First-principles data

compound & symmetry & case & functional & remark & E$_{form}$ [eV/atom] & experiment \\
\hline
Sn$_5$ZnO$_6$ & Cm & - & r2SCAN & doubtful: it includes the strain energy of another functional's geometry & -1.31 & - \\
BaCaTi$_2$O$_6$ & P4/mmm & - & PBEsol & - & -3.21 & - \\
CaIn$_2$Sn & P4/mmm & - & r2SCAN & - & -0.40 & - \\
Sb$_6$C$_5$Se$_5$ & Cm & - & PBEsol & - & 0.70 & - \\
Hf$_4$CN$_3$ & C2/m & started as C2/m (form 2) & PBE & - & -1.73 & - \\
ZrMoTi2O8 & C222 & - & revPBE & doubtful: it includes the strain energy of another functional's geometry & -2.67 & - \\
SnGeSi$_6$ & P1 & P1 order with 56% unlike pairs & revTPSS & doubtful: it includes the strain energy of another functional's geometry & 0.09 & - \\
Al$_4$TeSe$_2$S & P3m1 & - & PBEsol+D3(BJ) & doubtful: it includes the strain energy of another functional's geometry & -0.54 & - \\
CaOsO$_3$ & I4/mcm & - & PBEsol & doubtful: it includes the strain energy of another functional's geometry & -1.78 & - \\
Eu$_2$MnZn$_4$ & P4/nmm & - & PBE+U & - & -0.10 & - \\
HfW$_2$TiO$_8$ & Cmm2 & - & r2SCAN & doubtful: it includes the strain energy of another functional's geometry & -2.71 & - \\
Zn2LaSbO6 & R-3 & - & WC & doubtful: it includes the strain energy of another functional's geometry & -2.00 & - \\
HfRu$_2$NiSi$_4$ & Pm & - & r2SCAN & doubtful: it includes the strain energy of another functional's geometry & -0.45 & - \\
alpha-Si$_3$N$_4$ & - & - & PBE & - & -1.06 & formation enthalpy -828.7 kJ/mol (powder, 298.15 K, fluorine combustion calorimetry) \\
Ga$_3$AlO$_6$ & Cm & - & PBEsol & - & -2.26 & - \\
TiMoCN & R3m & - & PBE & - & -0.73 & - \\